Calculated properties

FeCoGeSi (space group P21); PBEsol (remark: doubtful: it includes the strain energy of another functional's geometry); ΔHf: -0.43 eV per atom
BaPbZr2O6 (space group Amm2); MACE-MPA-0+D3(BJ) (machine-learned potential); cell volume per atom: 15.1 Å³ per atom
Zn₄OsN₄ (space group P-43m, cubic); PBEsol; cell volume per atom: 12.5 Å³ per atom
ReTe₂ (space group Pnma, orthorhombic); r2SCAN+D3(BJ); ΔHf: 0.01 eV per atom
ordered InAl₀.₅Ga₀.₅Se₃ (space group P1, triclinic), with the lattice vectors of In₂AlGaS₆; PBE; conduction-band effective mass: 0.14 m_e
WVN2 (space group P3m1); revPBE; cell volume per atom: 11.6 Å³ per atom
Ag₅Au₃Sb₄ (space group Pmm2, orthorhombic); LDA; near-Fermi-level density of states (DOS, window half-width ≈ 0.4 eV): 0.346 states/eV per atom
hexagonal close-packed Ag, -3% (0001) biaxial strain; r2SCAN; cell volume per atom: 16.9 Å³ per atom; vs measured: unstrained Ag (P63/mmc): volume 17.81 Å³/atom (diffraction)
PdAu₂Cu₃Sn₂ (space group Pm, monoclinic); PBE; cell volume per atom: 16.7 Å³ per atom
rock-salt InAs (space group Fm-3m); PET-MAD-S 1.6 (machine-learned potential); cell volume per atom: 23.0 Å³ per atom; vs measured: InAs (F-43m): volume 27.79 Å³/atom (diffraction)
RhCo (space group P-6m2, hexagonal); PBEsol; ΔHf: 0.08 eV per atom
InTe₂ (space group P-3m1, trigonal), -1% (001) biaxial strain; PBEsol; near-Fermi-level density of states (DOS, window half-width ≈ 0.2 eV): 0.585 states/eV per atom
MoCrB₈ (space group C2/m, monoclinic), external pressure of 9 GPa; TPSS; calculated band-gap energy: 0.00 eV
ordered W₀.₅Mo₀.₅PI (space group P-6m2, hexagonal), external pressure of 6 GPa; LDA; near-Fermi-level density of states (DOS, window half-width ≈ 0.2 eV): 0.481 states/eV per atom
rock-salt CdSe; LDA; VRH Poisson's ratio: 0.319; longitudinal wave speed cL in a polycrystal: 4.090 km/s; vt (polycrystal): 2.110 km/s; elastic Debye temperature θD: 252.0 K; vs measured: CdSe (P63mc): Poisson's ratio 0.37, longitudinal speed of sound 3.63 km/s, transverse speed of sound 1.59 km/s, Debye temperature 181 K
Al₂NP (space group R3m, rhombohedral); PBE; min. optical phonon freq. at Γ (imag. as negative): 151.9 cm-1
ordered CdTe₀.₂₅Se₀.₅S₀.₂₅ (space group P-42m, tetragonal); PW91; elastic modulus C33: 56.76 GPa; elastic modulus C44: 19.61 GPa; VRH Poisson's ratio: 0.360; longitudinal wave speed cL in a polycrystal: 3.513 km/s; vt (polycrystal): 1.641 km/s; elastic Debye temperature θD: 175.8 K
PtNi₃Ge₂Si₂ (space group Pm, monoclinic); PBE; cell volume per atom: 13.8 Å³ per atom
Fe₃Co₂Ni (space group P2/m, monoclinic), -1% (100) biaxial strain; PBE; magnetic moment: 2.05 Bohr magnetons per atom
CoNi₂Si₆ (space group I4/mmm, tetragonal), +0.5% (110) biaxial strain; GFN1-xTB (tight binding) (remark: doubtful: it relaxed to a cell whose proportions differ from the given one's by over 8%); cell volume per atom: 14.6 Å³ per atom
rock-salt TaC; PBE; lattice constant a: 4.475 Å; crystal density: 14.30 g/cm^3; mean distance to the closest neighbouring atom: 2.237 Å; smallest first-neighbour distance of carbon: 2.237 Å; distance from C to its farthest first-shell neighbor: 2.237 Å; vs measured: a = 4.445 Å (rock salt), density 14.5 g/cm³ (fcc)
NaZnAs (space group P4/nmm, tetragonal); PBEsol; ΔHf: -0.40 eV per atom
MoSe₂, 2D form, biaxial strain ε∥ = -0.5%; Stillinger-Weber (force field) (remark: without LO-TO splitting); highest phonon wavenumber at q = 0 (without LO–TO splitting): 403 cm-1
ordered In₀.₅Ga₀.₅N (space group Cm, monoclinic), +1.5% strain applied along the [001] axis; PBEsol; lattice constant a: 5.802 Å; lattice constant b: 10.04 Å; lattice parameter c: 5.511 Å; crystal density: 6.598 g/cm^3; mean distance to the closest neighbouring atom: 2.001 Å; smallest first-neighbour distance of nitrogen: 1.931 Å